First-principles data

TiTa3C3Si in Cm, neutral carbon vacancy (next to 4 Ta and 1 Ti), 24-atom cell, from the pure elements by OFR2 (remark: doubtful: it includes the strain energy of another functional's geometry) => E_f 1.82 eV
(100) Hg4MgSe5 surface in I-4m2, 4.3 Å film by N12-SX => calculated lowest direct bandgap 1.992 eV
CaSc4Se5 in C2/m, Y substituting for Sc (site 1 of 2), 1 in 12 by HSE06 => DOS within ~0.4 eV of EF 0.334 states/eV per atom
gray As in R-3m, Sn substituting for As, 1 in 54 by PBEsol+D3 => calculated energy gap between occupied and unoccupied states 0.000 eV
Ca6Zn5Ga in Cmmm, (010) surface, 22.9 Å film by HISS (remark: doubtful: it includes the strain energy of another functional's geometry) => specific surface energy 0.69 J/m²
(100) Al5GaMn4 surface in C2/m, 11.8 Å film by r2SCAN => average nearest-neighbor distance ⟨dNN⟩ 2.554 Å, film thickness (nucleus to nucleus) 10.49 Å, separation of the closest pair of atoms 2.508 Å
(001) Ru6ZrSc5 surface in Immm, 6.7 Å film by HISS => calculated electronic band gap 0.00 eV
LaFeF6 in Fm-3m by HSE06 => calculated electronic band gap 5.21 eV
chalcopyrite CuAlS2 in I-42d, Se substituting for Al, 1 in 8 by mBEEF (remark: doubtful) => net spin magnetic moment per cell 0.999 μ_B
InBaP in P4/nmm by HSE06 => DOS within ~0.4 eV of EF 0.185 states/eV per atom
Cd6K3Rb3As5P in P31m by PBEsol => ΔEf -0.37 eV atom⁻¹
Ag2HgI4 in I-4, neutral I vacancy, 35-atom cell by r2SCAN+D3(BJ) => net spin magnetic moment per cell 1 μ_B, maximum site-projected spin moment 0.257 μ_B
(110) Ag2CaSr surface in P4/mmm, 5.3 Å film by HLE17 => DOS within ~0.2 eV of EF 0.710 states/eV per atom
Pt2TaHfSi2 in Pmn2_1 by PET-OMAD-S (machine-learned potential) => volume per atom 15.3 Å^3/atom
GeSi9C2 in Pmm2, Pb substituting for Si (site 2 of 9), 1 in 36 by r2SCAN => energy of substitution 2.24 eV
Zn2CuNiPt2Ti2 in P-4m2 by PBEsol => DOS within ~0.4 eV of EF 0.714 states/eV per atom
Y8BTe4S3 in R-3m, selenium at the sulfur position, 1 in 6 by PBEsol => DOS within ~0.4 eV of EF 0.331 states/eV per atom
ScKSeTe in R3m, neutral potassium vacancy, 28-atom cell, from the pure elements by r2SCAN => E_f 2.59 eV
(10-10) Ru3V surface in P6_3/mmc, 4.7 Å film by r2SCAN => E_vac − EF 4.78 eV
Sn3SiO8 in Immm by PBEsol => bulk modulus B0 205 GPa
GaP, platinum at the gallium position, 1 in 27 by r2SCAN+D3(BJ) (remark: doubtful: the moment doesn't fit the electron count, so bands are partly filled on this k-mesh) => net spin magnetic moment per cell 1.25 μ_B, maximum site-projected spin moment 0.279 μ_B
(110) AlPt5 surface in C2/m, 10.9 Å film by PBEsol => E_vac − EF 5.20 eV
(11-20) ZnAu3 surface in P-6m2, 8.7 Å film by r2SCAN+SOC => E_vac − EF 4.77 eV
Sb2Se3 in P2_1/c, ultrathin sheet, 2 layers by vdW-DF-C09 => IP 5.17 eV [experiment: Sb2Se3 (orthorhombic, Pbnm setting, Pnma): ionisation energy 5.13 eV ((100) face, XPS valence band edge and secondary electron cut-off)]
Y2Se2Te in Immm by revM11 => calculated max. energy gap near EF 6.999 eV, calculated energy gap between occupied and unoccupied states 6.999 eV
Nb2HfN in P4/nmm by r2SCAN => ΔEf -0.90 eV atom⁻¹
W3Ti2N5 in P-6m2 by PBEsol => DOS within ~0.4 eV of EF 0.315 states/eV per atom
InScY2N4 in C2/m, neutral scandium vacancy (site 1 of 2), 32-atom cell by r2SCAN+D3(BJ) => net spin magnetic moment per cell 3 μ_B, maximum site-projected spin moment 0.458 μ_B
Pt5Au in P4/mmm, (110) surface, 9.9 Å film by r2SCAN (remark: doubtful) => DOS within ~0.2 eV of EF 1.394 states/eV per atom
(101) MoLu2O6 surface in I-42m, 7.7 Å film by WC => CBM depth below vacuum 2.99 eV
Sn2TlBr5 in Fmmm, lead at the thallium position, 1 in 4 by PBEsol => lattice parameter a 11.48 Å, b-axis lattice constant 11.45 Å, lattice parameter c 14.32 Å, average distance from the impurity site to the 10 nearest atoms 3.352 Å, relative change in volume per atom -0.644 %
(110) Fe4ZrHf3 surface in P4/mmm, 11.0 Å film by HSE06 => DOS within ~0.2 eV of EF 0.480 states/eV per atom